## orthorhombic KTlSeS (Ima2, No. 46)
r2SCAN+D3(BJ) results
mean atomic volume: 27.0 Å³/atom

## rhombohedral GaAlB2N4 (R3m, No. 160), -1% equibiaxial strain in (0001)
DFT-PBEsol results
mean atomic volume: 8.2 Å³/atom

## Al5PBi2Sb2 (R3m)
GAM results
mean atomic volume: 30.2 Å³/atom

## rhombohedral MgZn4S4Se (R3m, No. 160), +3% equibiaxial strain in (0001)
DFT-r2SCAN results
mean atomic volume: 21.7 Å³/atom

## tetragonal HfTiN2S (I4mm, No. 107), +0.5% equibiaxial strain in (001)
PET-OMAD-S (machine-learned potential) results
mean atomic volume: 18.1 Å³/atom

## trigonal Be3ZnS3Se (P3m1, No. 156)
SevenNet-0+D3(BJ) (machine-learned potential) results
mean atomic volume: 16.0 Å³/atom

## hexagonal CaO (P63/mmc, No. 194)
PET-OMAD-S (machine-learned potential) results
mean atomic volume: 16.1 Å³/atom
measured: CaO (Fm-3m): volume 13.95 Å³/atom (298 K, diffraction)

## In6NP4As (R3), -2% biaxial strain in the (0001) plane
DFT-r2SCAN results
mean atomic volume: 23.4 Å³/atom

## orthorhombic MgCdPtO4 (Imma, No. 74)
DFT-PBEsol results
mean atomic volume: 12.1 Å³/atom

## tetragonal Hg2SiGeP4 (I-4, No. 82)
PET-OMat-S (machine-learned potential) results
mean atomic volume: 22.4 Å³/atom

## rhombohedral Ta2V3Fe (R-3m, No. 166)
BEEF-vdW results
mean atomic volume: 14.6 Å³/atom

## NiAs-type PtSn (P63/mmc, No. 194), -1.5% equibiaxial strain in (0001)
DFT-HSE06 results
mean atomic volume: 19.8 Å³/atom
measured: unstrained PtSn (P63/mmc): volume 19.81 Å³/atom (diffraction)

## rhombohedral BeMg2Zn2Te5 (R3m, No. 160), -2.4% strain applied along the [1-100] axis
DFT-r2SCAN results
mean atomic volume: 29.0 Å³/atom

## cubic RuCuTi2 (Fm-3m, No. 225)
DFT-r2SCAN results
mean atomic volume: 14.4 Å³/atom

## Cu3AgIn2 (P1)
DFT-PBEsol results
mean atomic volume: 15.7 Å³/atom

## Ba2HfS2Se2 (I4/mmm), -1.2% biaxial strain in the (001) plane
PET-OMat-S (machine-learned potential) results
mean atomic volume: 28.8 Å³/atom

## trigonal Ti4CSb2P (P-3m1, No. 164)
rVV10 results
mean atomic volume: 16.9 Å³/atom

## tetragonal MgWRh2 (P4/mmm, No. 123)
PET-OMAD-S (machine-learned potential) results
mean atomic volume: 14.6 Å³/atom

## cubic V (Im-3m, No. 229), initial space group R-3m
MEAM (force field) results
mean atomic volume: 13.9 Å³/atom
measured: volume 13.82 Å³/atom (diffraction)

## tetragonal Ca4AsSbO (I4mm, No. 107), +0.8% equibiaxial strain in (100)
DFT-PBEsol results
mean atomic volume: 24.1 Å³/atom

## trigonal Hf3Se4Te2 (P-3m1, No. 164)
rVV10 results
mean atomic volume: 27.6 Å³/atom

## monoclinic HfTh2O3I6 (Cm, No. 8)
r2SCAN+D3(BJ) results
mean atomic volume: 27.3 Å³/atom

## tetragonal ScZrGa (I4mm, No. 107)
HSE12 results
mean atomic volume: 20.6 Å³/atom

## tetragonal Ti3IrCo2 (P4/mmm, No. 123)
DFT-PBEsol results
mean atomic volume: 13.3 Å³/atom

## orthorhombic Rb2LiBi (Cmcm, No. 63), +1% equibiaxial strain in (001)
r2SCAN+SOC results
mean atomic volume: 42.1 Å³/atom

## MgCd3Se2Te2 (Cmm2)
PBEsol+D3 results
mean atomic volume: 29.6 Å³/atom

## B2 NiMn (Pm-3m), +1.5% uniaxial strain along [111]
r2SCAN-L results
mean atomic volume: 12.5 Å³/atom
measured: unstrained NiMn (Pm-3m): volume 13.23 Å³/atom (diffraction)

## monoclinic La4AlGa3 (Cm, No. 8)
DFT-PBEsol results
mean atomic volume: 26.9 Å³/atom

## tetragonal Ag8Ga (I4/mmm, No. 139)
GFN1-xTB (tight binding) results
mean atomic volume: 18.7 Å³/atom

## monoclinic Ti4TaNbMo6 (Cm, No. 8)
SOGGA results
mean atomic volume: 15.7 Å³/atom

## tetragonal Mg2AuGaSe4 (I-42m, No. 121), pressure: 6 GPa
DFT-PBEsol results
mean atomic volume: 22.9 Å³/atom

## tetragonal LuCoIrGe2 (I-4m2, No. 119), +0.75% equibiaxial strain in (001)
PET-OMat-S (machine-learned potential) results
mean atomic volume: 16.7 Å³/atom